First-principles data

PbTiAlSnO6 (space group Pm) / DFT-HSE06 / computed band gap: 0.00 eV
Na3CdF6 (space group R3) / DFT-HSE06 (remark: without LO-TO splitting) / ω$_{max}$(Γ): 391 1/cm
SrCa2F6 (space group P-31m), +1.6% biaxial strain in the (0001) plane, other dimensions held / DFT-HSE06 / average nearest-neighbor distance: 2.307 Å / shortest F–X distance (X in the first shell): 2.284 Å / maximum distance from F to its first-shell neighbors: 2.489 Å
ordered HgS$_{0.25}$Te$_{0.75}$ (space group Amm2) / DFT-PBEsol / G$_{Hill}$: 13.15 GPa / aggregate Young's modulus Y (VRH): 35.92 GPa / polycrystalline Poisson's ratio ν (Hill average): 0.365 / polycrystalline P-wave velocity: 2.807 km s⁻¹ / polycrystalline transverse sound velocity: 1.293 km s⁻¹ / Debye temperature (elastic): 136.4 K
RbRhSe2 (space group R3m) / PET-MAD-S 1.6+D3(BJ) (machine-learned potential) / elastic constant C$_{44}$: 31.96 GPa / polycrystalline Poisson's ratio ν (Hill average): 0.276 / polycrystalline P-wave velocity: 4.098 km s⁻¹ / polycrystalline transverse sound velocity: 2.279 km s⁻¹ / Debye temperature (elastic): 263.3 K
delta-AuSn / SOGGA / lowest zone-center optical phonon frequency (negative if imaginary): 56.11 1/cm
AgScS$_2$ (space group P3m1) / DFT-PBEsol / elastic constant C$_{13}$: 65.04 GPa / elastic constant C$_{33}$: 126.0 GPa / elastic constant C$_{44}$: 12.62 GPa / polycrystalline Poisson's ratio ν (Hill average): 0.381 / polycrystalline P-wave velocity: 4.896 km s⁻¹ / polycrystalline transverse sound velocity: 2.146 km s⁻¹
Ca2Co2BSi (space group C2/m) / PET-OMat-S (machine-learned potential) / max. Γ phonon freq. (computed cell): 787.1 1/cm
TaZnPtNi (space group I$\bar{4}$m2) / DFT-PBEsol (remark: without LO-TO splitting) / ω$_{max}$(Γ): 217 1/cm
Lu$_2$ZrP$_3$ (space group I4/mmm) / HISS / average volume per atom: 19.9 Å³ per atom
Ga$_5$AlP$_4$Sb$_2$ (space group Pmm2), under biaxial strain of -1.5% in the (001) plane / MACE-MPA-0 (machine-learned potential) (remark: without LO-TO splitting) / ω$_{max}$(Γ): 402 1/cm
Pt$_2$Al (space group Fm$\bar{3}$m) / DFT-PBEsol / average volume per atom: 15.9 Å³ per atom
YGaAl$_2$N$_4$ (space group Cm) / PET-OMAD-S (machine-learned potential) / G$_{Hill}$: 53.41 GPa / aggregate Young's modulus Y (VRH): 143.8 GPa / polycrystalline Poisson's ratio ν (Hill average): 0.346 / polycrystalline P-wave velocity: 7.122 km s⁻¹ / polycrystalline transverse sound velocity: 3.452 km s⁻¹ / Debye temperature (elastic): 498.4 K
HfPtTi$_2$S$_8$ (space group P3m1) / r²SCAN+rVV10 / average volume per atom: 20.1 Å³ per atom
B2 nickel monoaluminide (space group Pm$\bar{3}$m) / PBEsol+SOC / density of states within about 0.2 eV of the Fermi energy: 0.412 states/eV per atom
face-centered tetragonal indium, under biaxial strain of +1.5% in the (100) plane / rev-vdW-DF2 / average volume per atom: 27.3 Å³ per atom; vs measured: unstrained In (I4/mmm): volume = 26.02 Å³/atom (diffraction)
Sn4Se3S (space group Cm) / DFT-r2SCAN / average volume per atom: 33.3 Å³ per atom
DyAg3Ga2 intermetallic (space group No. 191) / MACE-MPA-0 (machine-learned potential) (remark: without LO-TO splitting) / ω$_{max}$(Γ): 208 1/cm
arsenic trisulfide (space group Pnma) / HSE06+D3(BJ) / computed band gap: 1.83 eV; vs measured: As2S3 (amorphous): band gap = 2.4 eV
Sr$_6$HfO$_8$ (space group Fm$\bar{3}$m) / DFT-PBEsol / static k value: 14.3
Sn$_2$HfS$_3$Se$_3$ (space group P3m1) / HSE06+D3(BJ) / K$_0$: 42 GPa
Ga$_2$PBi (space group P3m1) / DFT-HSE06 / density of states within about 0.2 eV of the Fermi energy: 0.070 states/eV per atom
niobium dioxide (space group R3m) / rVV10 / density of states within about 0.4 eV of the Fermi energy: 0.631 states/eV per atom
Ag$_2$CdZrS$_4$ (space group I$\bar{4}$2m), under biaxial strain of -1.5% in the (100) plane / DFT-PBEsol (remark: without LO-TO splitting) / ω$_{max}$(Γ): 358 1/cm